First-principles data

When Pb₃Mg₂Se₂Te₃ (space group No. 44) is calculated with r2SCAN, the theoretical energy band gap is 1.18 eV.

We ran DD-RSH-CAM on BaO (barium monoxide) (space group No. 186) and found that its theoretical energy band gap is 5.00 eV. In the lab, BaO (Fm-3m) shows a band gap of 3.95 eV.